Simulation summary

Task: estimate the PET-OMAD-S (machine-learned potential) result for RbO3I in R3m.
Answer: volume 17.8 Å³/atom
Experimentally, RbO3I (Pm-3m) has a volume of 18.47 Å³/atom (diffraction).

Q: What does GFN1-xTB (tight binding) give for GeC in R-3m (under uniaxial strain of +2% in the [1-100] direction)?
A: The hole mass (harmonic mean over directions) is 0.241 m_e, the energy relative to the unstrained cell is 3.964 meV/atom and the uniaxial stress, positive in tension is 4.863 GPa.

Q: What does PBEsol give for HgZn2S3 in P3m1?
A: The elastic Debye temperature is 259.1 K.

Task: estimate the PBEsol result for D022 NbAl3 in I4/mmm.
Answer: density 4.611 g/cm³, mean distance to the nearest neighbour 2.703 Å, lattice constant a 3.823 Å, lattice constant c 8.566 Å and mean distance from the Al site to its 12 nearest neighbours 2.815 Å
Experimentally, it has a = 3.845, c = 8.601 Å (diffraction). Experimentally, NbAl3 (DO22, I4/mmm) has a density of 4.5 g/cm³ (approximate).

Q: What does PBEsol give for NbB in Cmcm (at the lattice parameters of WB)?
A: The phonon-limited resistivity at 300 K is 6.2 μΩ cm.
In the lab, unstrained NbB (CrB type, Cmcm) shows a resistivity of 64.5 μΩ cm (298 K).

Q: What does GLLB-SC give for CdTe?
A: The mean electron effective mass is 0.09 m_e.
In experiments on it, the electron mass is 0.0963 m_e.

Task: estimate the r2SCAN result for alpha′-InAg3 (-1% (001) biaxial strain) (remark: without LO-TO splitting).
Answer: highest zone-center phonon frequency 148 cm-1

Q: What does PBE+D3(BJ) give for rock-salt RbCl in Fm-3m?
A: The volume is 36.4 Å³/atom.
When RbCl (Fm-3m) is measured, the volume is 35.60 Å³/atom (diffraction).